{"compound": "rutile MnF2", "space_group": "P42/mnm", "method": "PBE+U", "remark": "not the ground state", "largest spin moment on one atom [μB]": 4.586, "experiment": "ordered moment 5.12 μB (for Mn, neutron powder diffraction)"}
{"compound": "ordered Hf0.5Ti0.5O2", "space_group": "Pmmm, #47", "method": "PBE0", "calculated smallest direct gap [eV]": 4.132}
{"compound": "InGa3Se2S2", "space_group": "P3m1", "method": "PET-OMAD-S+D3(BJ) (machine-learned potential)", "bulk modulus [GPa]": 39}
{"compound": "brucite MgH2O2", "space_group": "P-3m1, #164", "system": "+6.75% shear, axes [0001] and [1-100]", "method": "LDA", "calculated smallest direct gap [eV]": 4.652}
{"compound": "BaSrMoWO8", "space_group": "I-4", "method": "PET-OMAD-S (machine-learned potential)", "remark": "without LO-TO splitting", "highest zone-center phonon frequency [cm⁻¹]": 904}
{"compound": "LiAgClBr", "space_group": "P4/mmm, #123", "system": "under biaxial strain of +2.4% in the (100) plane", "method": "GGA-PBEsol", "volume [Å³ per atom]": 20.8}
{"compound": "W3Al", "space_group": "Immm", "method": "EAM (force field)", "volume [Å³ per atom]": 16.5}
{"compound": "zinc-blende indium phosphide", "space_group": "F-43m, #216", "system": "+1% biaxial strain parallel to (001), zero out-of-plane strain", "method": "GFN1-xTB (tight binding)", "energy relative to the unstrained cell [meV/atom]": 2.386, "mean in-plane stress, positive in tension [GPa]": 1.395}